* GeSSe (space group #156): LAK calculated Eg (direct) 1.335 eV
* Ta3VS10 (space group Pm): DFT (LDA) calculated Eg (direct) 0.765 eV
* alpha-GeSe (space group #62), biaxial ε∥ = -2%, (100) plane: GW (G₀W₀@PBEsol) calculated Eg (direct) 0.841 eV [experiment: unstrained GeSe (Pnma): smallest direct gap = 1.15 eV (single crystal, room-temperature absorption)]
* Li2TaNbO6 (space group #146), biaxial ε∥ = +0.75%, (0001) plane: DFT-PBE calculated Eg (direct) 4.102 eV
* NaLiNb2O4 (space group #164): DFT (r2SCAN) calculated Eg (direct) 1.813 eV
* Pb4SnSeTe4 (space group Imm2), -1.2% uniaxial strain along [001]: LAK calculated Eg (direct) 0.795 eV
* SnSi2Ge3 (space group #44): HSE06@PBE calculated Eg (direct) 1.107 eV
* ordered Sn0.5Si0.5O2 (space group #4), shear strain of +1.8% between the [100] and [010] directions: HSE06@PBE calculated Eg (direct) 4.379 eV
* ordered Mg0.5Zn0.5O (space group #166): PBE0@PBE calculated Eg (direct) 5.579 eV [experiment: Mg0.5Zn0.5O (alloy, P63mc): band gap = 4.5 eV (film)]
* ScAlN2 (space group P3m1), at 16 GPa: HSE03 calculated Eg (direct) 3.091 eV
* hexagonal GeSb4Te7 (space group P-3m1), -1% uniaxial strain along [0001]: GLLB-SC calculated Eg (direct) 0.264 eV
* rock-salt LiCl (space group #225), biaxial ε∥ = +1%, (001) plane: GW (G₀W₀@LDA) calculated Eg (direct) 9.097 eV [experiment: unstrained LiCl (rock salt, Fm-3m): band gap = 9.4 eV (mostly low-temperature values)]